rhombohedral sodium osmium chloride (Na2OsCl6) (R-3), (0001)-plane biaxial strain: -1.5%, cell clamped out of plane; optPBE-vdW; maximum spin magnetic moment on a single atom 1.447 μB; energy difference ΔE with respect to the unstrained lattice 2.708 meV per atom; mean in-plane stress (negative in compression) -0.828 GPa
rutile O2V, moments alternating up-down-up-down; WC (remark: doubtful: differences from other cells or methods may come from unequal k-meshes, smearings or other settings); maximum spin magnetic moment on a single atom 0.035 μB
orthorhombic HoIS (Pmmn); HSE06+D3(BJ); maximum spin magnetic moment on a single atom 3.954 μB
CaPuO4 (R-3m); PBEsol+SOC; maximum spin magnetic moment on a single atom 2.132 μB; maximum magnitude of the site-projected orbital moment 2.276 μB
monoclinic C8H20AsLiO4 (C2/c); HSE06+D3(BJ); maximum spin magnetic moment on a single atom 0.759 μB
rhombohedral calcium chromium fluoride (CaCrF6) (R-3); r²SCAN-L; maximum spin magnetic moment on a single atom 1.843 μB
cubic intermetallic HfFeHg4 (F-43m); HISS; maximum spin magnetic moment on a single atom 3.266 μB
rhombohedral magnesium nickel oxide (Mg5Ni3O8) (R-3m), moments aligned in the same direction; B3LYP; maximum spin magnetic moment on a single atom 1.662 μB
NpCl3 (P63/m), +0.5% uniaxial strain along [0001]; HSE06; maximum spin magnetic moment on a single atom 3.948 μB
tetragonal manganese gallium selenide (MnGa2Se4) (I-4); TPSS; maximum spin magnetic moment on a single atom 4.294 μB; vs lab value: ordered moment = 4.8 μB (for Mn, neutron powder diffraction at 4.2 and 3 K)
trigonal CrCsH6MgRb (P3m1), magnetic moments reversed on every other (10-10) plane; HSEsol; maximum spin magnetic moment on a single atom 1.987 μB
rhombohedral rubidium chromium selenide (RbCrSe2) (R-3m), UUDD spin arrangement; AM05; maximum spin magnetic moment on a single atom 2.827 μB; relative energy (ferromagnetic start = 0) 65.73 meV per Cr atom
rhombohedral osmium thallium bromide (OsTlBr6) (R-3m), uniaxially strained by +1.5% along [11-20]; SCAN+rVV10; maximum spin magnetic moment on a single atom 1.936 μB
trigonal barium hafnium manganese oxide (Ba3HfMn2O9) (P-3m1), [0001], [11-20] shear strain component = +1.5%; r2SCAN; maximum spin magnetic moment on a single atom 2.762 μB; energy difference ΔE with respect to the unstrained lattice 1.005 meV per atom; stress in shear 1.665 GPa
Mn5Co (Cmmm); PBEsol (remark: doubtful: a reported test of magnetic order or of stability may not show what is said of it); maximum spin magnetic moment on a single atom 0.000 μB
MnB2GeO6 (R-3), spins alternating (10-11) planes; HSE06; maximum spin magnetic moment on a single atom 4.516 μB; energy referenced to the solution from a ferromagnetic initial guess -1.01 meV per Mn atom
tetragonal nickel tantalum oxide (NiTa2O6) (P-421m); PBE0; maximum spin magnetic moment on a single atom 1.730 μB; optical transition energy (median) 10.32 eV; vs lab value: NiTa2O6 (P42/mnm): ordered moment = 1.6 μB (for Ni, 1.5 K, neutron powder diffraction)
BaVO2H (P4/mmm); sX-LDA; maximum spin magnetic moment on a single atom 1.903 μB
tetragonal sodium lithium chromium oxide (NaLi2CrO4) (I-42m); r2SCAN; maximum spin magnetic moment on a single atom 0.974 μB
orthorhombic magnesium vanadium oxide (MgVO3) (Cmcm), (010)-plane biaxial strain: -3%, cell clamped out of plane; PBEsol; maximum spin magnetic moment on a single atom 0.983 μB; optical transition energy (median) 6.656 eV; energy difference ΔE with respect to the unstrained lattice 23.06 meV per atom; mean in-plane stress (negative in compression) -9.078 GPa
orthorhombic sodium iron tin sulfide (Na2FeSnS4) (Fmm2); rSCAN; maximum spin magnetic moment on a single atom 3.357 μB
KRbU2O6 (Fm-3m), +3% uniaxial strain along [111], other dimensions held; PBEsol; maximum spin magnetic moment on a single atom 1.060 μB; optical transition energy (median) 6.234 eV; energy difference ΔE with respect to the unstrained lattice 8.495 meV per atom; axial stress under uniaxial loading (tensile positive) 5.992 GPa
rhombohedral nickel titanium oxide (NiTiO3) (R32), under biaxial strain of -1.5% in the (0001) plane; HSE06 (remark: not the ground state); maximum spin magnetic moment on a single atom 1.692 μB; vs lab value: unstrained NiTiO3 (R-3): ordered moment = 2.3 μB (for Ni, neutron diffraction)
EuHCl (P4/nmm), +1% uniaxial strain along [110]; HSE06; maximum spin magnetic moment on a single atom 6.817 μB
rhombohedral chromium zinc oxide (Cr3Zn3O8) (R-3m), moments aligned in the same direction; MS1; maximum spin magnetic moment on a single atom 2.634 μB
trigonal CuGeO5Sc2 (P3m1); LDA+U; maximum spin magnetic moment on a single atom 0.002 μB
CuMoO4 (Cmcm), +0.8% uniaxial strain along [100]; HLE16; maximum spin magnetic moment on a single atom 0.495 μB
trigonal BaFeO6S (P312); r²SCAN+SOC; maximum spin magnetic moment on a single atom 1.796 μB; maximum magnitude of the site-projected orbital moment 0.006 μB
monoclinic C14H24N2NiO15P4 (C2/c), under biaxial strain of +1% in the (001) plane; HSE06; maximum spin magnetic moment on a single atom 1.742 μB
Mg2MnCl6 (C2/m), spins alternating (001) planes; B3PW91; maximum spin magnetic moment on a single atom 4.550 μB
rhombohedral barium nickel oxide (Ba3NiO4) (R-3c); r2SCAN; maximum spin magnetic moment on a single atom 1.304 μB
Ba2UNiO6 (Fm-3m); PBEsol+U; maximum spin magnetic moment on a single atom 1.436 μB